Computed values

compound  space group  system  functional  remark  result  lab value
zinc-blende gallium nitride  F-43m  +0.75% uniaxial strain along [111]  PBEsol+D3  -  theoretical lowest direct band-gap energy E_dir 1.709 eV  unstrained GaN (zincblende, F-43m): band gap = 3.24 eV (300 K, direct)
Ag5Sn  R32  +3.6% biaxial strain in the (10-10) plane  r2SCAN  -  unit-cell parameter c 14.99 Å; density ρ 9.629 g/cc; avg. NN distance rNN 2.852 Å; smallest first-neighbour distance of silver 2.847 Å; longest Ag bond length in the first coordination shell 3.052 Å; (10-10) out-of-plane strain -3.343 %  -
LaZrNi2  Amm2  -  PBEsol  -  DOS near EF (about ±0.2 eV) 0.829 states/eV per atom; Fermi-surface average of vF 3.186 10⁵ m/s; arithmetic mean of the Voigt and Reuss shear moduli 26.72 GPa; isotropic Young's modulus in the Voigt–Reuss–Hill (VRH) scheme 72.62 GPa; isotropically averaged Drude plasma energy 3.915 eV; ρ × λ (directional average) 12.18 10⁻¹⁶ Ω m²  -
cristobalite-type BPO4  I-4  -  r2SCAN  -  bulk modulus B0 64 GPa  bulk modulus = 56 GPa (powder, high-pressure X-ray diffraction)
VNiGa  I4mm  -  r2SCAN  -  E_form -0.28 eV per atom  -
InBiO4  P2/c  +3% biaxial strain in the (001) plane  r2SCAN  doubtful: the gap is so narrow that the bands may be crossed or inverted  theoretical band-gap energy 0.03 eV  -
CoTeI  Pmmn  at 3 GPa  vdW-DF2  -  atomic volume 27.1 Å³/atom  -
CsKPdBr4  I-4m2  -  PBEsol  -  total (electronic + ionic) dielectric constant 6.8  -